DFT results

crystal  space group  theory  average volume per atom [Å³/atom]  measured
potassium zinc arsenide K2Zn5As4  Cmcm, #63  r²SCAN+rVV10  21.1  volume 21.57 Å³/atom (173 K, diffraction)
Li2Cu3 intermetallic  I4/mmm, #139  r2SCAN  12.3  -
NdCd6 intermetallic  I4/mmm, #139  r2SCAN  22.8  -
Sc3Rh4Al  P4/mmm  r2SCAN  15.7  -
manganese cobalt phosphide MnCoP  Pnma, #62  r2SCAN  11.3  volume 11.68 Å³/atom (diffraction)
Ti9GeO20  C2/m, #12  r2SCAN  10.3  -
Pt2ZrIn  Fm-3m  r2SCAN  18.1  -
ditin trioxide  P2_1/c, #14  optB86b-vdW  15.3  -
barium tin oxide BaSn3O4  R3m, #160  r2SCAN  20.5  -
chalcopyrite AgAlS2  I-42d  r2SCAN  21.2  volume 20.80 Å³/atom (diffraction)
Zr3AlN  Cmcm  r2SCAN  17.5  -
YMg4Pd intermetallic  Cmcm, #63  r2SCAN  22.7  -
YNb6Sn6  P6/mmm  r2SCAN  21.4  volume 20.92 Å³/atom (293 K, diffraction)
Y4ZrRh5 intermetallic  P4/mmm, #123  r2SCAN  19.5  -
magnesium tin oxide MgSn2O3  Cmcm, #63  HSE06+D3  15.3  -
calcium manganese fluoride CaMn2F6  P4_2/mnm, #136  r²SCAN+U  14.0  -